Computed values

When GeO2 (P42/mnm) is measured, the formation enthalpy is -580.1 kJ/mol, or -2.004 eV/atom (298.15 K). Within MACE-MPA-0 (machine-learned potential), rutile germania (Pnnm before geometry optimization) is found to have a ΔE_f of -1.78 eV per atom.
Within r2SCAN, L12 Fe3Pd in Pm-3m (remark: doubtful: it includes the strain energy of another functional's geometry) is found to have a ΔE_f of 0.01 eV per atom.
Hf2ZrNbSi4 in Pmm2 was studied in PBEsol, where its ΔE_f equals -0.52 eV per atom.
Within LDA, In2GaP3 in P3m1, #156 (remark: doubtful: it includes the strain energy of another functional's geometry) is found to have a ΔE_f of -0.25 eV per atom.